HfTiSe4 in P-4m2 by MACE-MPA-0 (machine-learned potential) → average volume per atom 22.8 A^3/atom
Mo₂W in P3̄m1, #164, +2.4% uniaxial strain parallel to [0001] by EAM (force field) → average volume per atom 15.9 A^3/atom
Ga₃InAs₂Sb₂ in Amm2, #38, (010)-plane biaxial strain: +3% by PET-OMat-S (machine-learned potential) → average volume per atom 29.7 A^3/atom
Pb2ZrSnO6 in Cm by SevenNet-0 (machine-learned potential) → average volume per atom 14.7 A^3/atom
GaInS₃ in R3̄, #148 by r²SCAN+D3(BJ) → average volume per atom 19.9 A^3/atom
Ag₅Ba in P6/mmm, #191 by PBEsol → average volume per atom 23.0 A^3/atom [observed: volume 21.94 Å³/atom (diffraction)]
copper(I) tetrachloroaluminate (CuAlCl₄) in P2/m, #10, +1.2% uniaxial strain parallel to [100] by PET-OMat-S+D3(BJ) (machine-learned potential) → average volume per atom 20.8 A^3/atom [observed: unstrained CuAlCl4 (Pna21): volume 25.06 Å³/atom (293 K, diffraction)]
Re₂STe₃ in P3m1, #156 by optB88-vdW → average volume per atom 24.5 A^3/atom
B₄AlNAs₄ in R3m, #160 by PBEsol → average volume per atom 13.2 A^3/atom
MoTa₂NbC₄ in Cmm2, #35 by MACE-MPA-0 (machine-learned potential) → average volume per atom 11.4 A^3/atom
AuPdCs₂F₆ in Fm3̄m, #225 by PBE → average volume per atom 18.3 A^3/atom
Ta₂Y₂PbO₉ in I4/mmm, #139, at p = 4 GPa by MACE-MPA-0 (machine-learned potential) → average volume per atom 13.5 A^3/atom
MnGa4 in Im-3m by PBE+rVV10L → average volume per atom 17.4 A^3/atom
mercuric sulfide (HgS) in P6₃mc, #186 by CHGNet 0.3.0 (machine-learned potential) → average volume per atom 27.0 A^3/atom [observed: HgS (F-43m): volume 25.05 Å³/atom (diffraction)]
antifluorite magnesium stannide in Fm3̄m, #225, at p = 1.5 GPa by PET-OMat-S (machine-learned potential) → average volume per atom 25.4 A^3/atom [observed: Mg2Sn (Fm-3m) at ambient pressure: volume 25.80 Å³/atom (diffraction)]
Ti₂PbSrO₆ in P4/mmm, #123 by PBE → average volume per atom 12.3 A^3/atom
indium(III) antimonide (InSb) in P4/mmm, #123 by vdW-DF-C09 → average volume per atom 28.9 A^3/atom [observed: InSb (F-43m): volume 33.85 Å³/atom (diffraction)]
VTa₂Si₆ in C222, #21 by PET-OMAD-S (machine-learned potential) → average volume per atom 13.8 A^3/atom
Ni₂Pt₃CoFe₂ in Pmm2, #25, (001)-plane biaxial strain: +1.5% by EAM (force field) → average volume per atom 12.2 A^3/atom
Sc₂PbCeO₆ in R32, #155 by PBE → average volume per atom 13.6 A^3/atom
Zn₂MgO₃ in Cmc2₁, #36 by RPBE → average volume per atom 12.8 A^3/atom
MoTaS2Se2 in P-6m2 by PBE+D3(BJ) → average volume per atom 19.2 A^3/atom
AlGaO₃ in R3c, #161, (0001)-plane biaxial strain: -1.2% by PBEsol → average volume per atom 9.0 A^3/atom
ZnPtF6 in R-3, +0.5% uniaxial strain along [11-20] by PET-OMat-S (machine-learned potential) → average volume per atom 13.3 A^3/atom [observed: unstrained ZnPtF6 (R-3): volume 12.37 Å³/atom (diffraction)]
elemental silver (Ag) in R3̄m, #166, at p = 8 GPa by r2SCAN → average volume per atom 16.3 A^3/atom [observed: Ag (Fm-3m) at ambient pressure: volume 17.06 Å³/atom (diffraction)]
SnHf₂O₆ in Immm, #71 by r2SCAN → average volume per atom 10.7 A^3/atom
zinc-blende cadmium selenide in F4̄3m, #216 by LDA → average volume per atom 27.2 A^3/atom [observed: CdSe (P63mc): volume 28.05 Å³/atom (diffraction)]
NbTiLaRbO₆ in F4̄3m, #216 by PBEsol → average volume per atom 12.5 A^3/atom
NiPtGeSi in Pm, #6, (100)-plane biaxial strain: +2% by PET-OMat-S (machine-learned potential) → average volume per atom 14.7 A^3/atom
SnCs₂BrClI₄ in I4mm, #107 by PET-OMat-S+D3(BJ) (machine-learned potential) → average volume per atom 41.2 A^3/atom
AlGa₅N₆ in P3m1, #156, (0001)-plane biaxial strain: +2.4% by GFN1-xTB (tight binding) → average volume per atom 13.3 A^3/atom
GaScGeO in R3̄m, #166 by PBEsol → average volume per atom 16.2 A^3/atom